Calculated properties

At the PBEsol level, Ta₃VCrN₅ (space group R3m) shows a net magnetic moment of 0.2 μB/atom.
At the r2SCAN level, L21 HfNi₂Sn shows a volume of 15 Å³/atom. Experiment gives it a volume of 15.19 Å³/atom (diffraction).